PET-OMat-S (machine-learned potential) gives ordered In₀.₅Al₀.₅Sb₀.₂₅As₀.₇₅ (Pm) a bulk elastic modulus of 52 GPa.

DFT (PBE) gives MgZn₂S₂Se (P3m1) a bulk elastic modulus of 60 GPa.

DFT (r2SCAN) gives cubic WC a bulk elastic modulus of 383 GPa. Experiment gives WC (WC-type (Bh), P-6m2) a bulk modulus of 384 GPa (given as compressive modulus).

GFN1-xTB (tight binding) predicts that ordered Sn₀.₁Si₀.₄Ge₀.₅ (Imm2) has a bulk elastic modulus of 75 GPa.

SevenNet-0 (machine-learned potential) gives ordered InGa₀.₅Al₀.₅O₃ (R3) a bulk elastic modulus of 176 GPa.

PET-OMat-S (machine-learned potential) gives MgCu2ZrO4 (P-6m2) a bulk elastic modulus of 128 GPa.

DFT (r2SCAN) predicts that ordered Sc₀.₇₅Ga₀.₂₅N (R-3m) has a bulk elastic modulus of 218 GPa.

PET-OMat-S (machine-learned potential) predicts that ordered Sn₀.₃Ge₀.₇ (R3m) has a bulk elastic modulus of 47 GPa.

MACE-MPA-0 (machine-learned potential) predicts that Rb₆BiAs (P4/mmm) has a bulk elastic modulus of 13 GPa.

DFT (r2SCAN) predicts that W (Im-3m) has a bulk elastic modulus of 320 GPa. Experimentally, it has a bulk modulus of 323 GPa.

optB88-vdW predicts that PbBi (P4/mmm) (on the lattice of NaBi) has a bulk elastic modulus of 75 GPa.

DFT (PBEsol) gives MgGa₂GeN₄ (I-4) a bulk elastic modulus of 174 GPa.

CHGNet 0.3.0 (machine-learned potential) gives diamond-cubic Ge (Fd-3m) a bulk elastic modulus of 59 GPa. As measured, it has a bulk modulus of 77 GPa (diamond cubic).

DFT (PBEsol) gives rock-salt TiN a bulk elastic modulus of 302 GPa. As measured, it has a bulk modulus of 292 GPa.

DFT (PBE) gives ordered LiCl₀.₇₅Br₀.₂₅ (Cmmm) a bulk elastic modulus of 32 GPa.

DFT (PBEsol) gives ordered CdSe₀.₅Te₀.₅ (R-3m) a bulk elastic modulus of 63 GPa.

DFT (PBEsol) gives CrMoN₂ (P4/mmm) a bulk elastic modulus of 311 GPa.

MACE-MPA-0 (machine-learned potential) predicts that TaWCN (Pmm2) has a bulk elastic modulus of 301 GPa.

PET-OMat-S (machine-learned potential) predicts that TiTa₂Nb₂N₅ (R-3m) has a bulk elastic modulus of 279 GPa.

PET-OMAD-S (machine-learned potential) predicts that NbMoN₂ (P-3m1) has a bulk elastic modulus of 319 GPa.

PET-OMAD-S (machine-learned potential) gives YSc₅N₆ (P-3m1) a bulk elastic modulus of 195 GPa.

PET-OMAD-S (machine-learned potential) predicts that B2 CoAl (Pm-3m) has a bulk elastic modulus of 180 GPa. As measured, it has a bulk modulus of 162 GPa (CsCl type).

SevenNet-l3i5 (machine-learned potential) gives CeNO₄ (I4₁/amd) a bulk elastic modulus of 102 GPa.

MACE-MPA-0 (machine-learned potential) predicts that MgCr4Se8 (R3m) (remark: doubtful) has a bulk elastic modulus of 38 GPa.